Calculated properties

Compound; Space group; experiment; Method; Result
BiNbO4; Pnna; volume = 13.83 Å³/atom (diffraction); HSE06; average volume per atom 14.0 Å³/atom
Cu₂ZnSiTeS₃; #8; -; HSE06; magnetic moment per atom 0.00 μB/atom
U₂Tc intermetallic; #65; -; r²SCAN; "highest magnetic moment on any atom 1.33 Bohr magnetons; magnetization 0.06 T; absolute DOS spin polarization at EF 9 %; energy gain of the FM state over the most stable alternative spin configuration -4 meV per magnetic atom"
Y₇ZrNb₈O₃₂ (yttrium zirconium niobium oxide); #1; -; r²SCANh; calculated E_gap 1.10 eV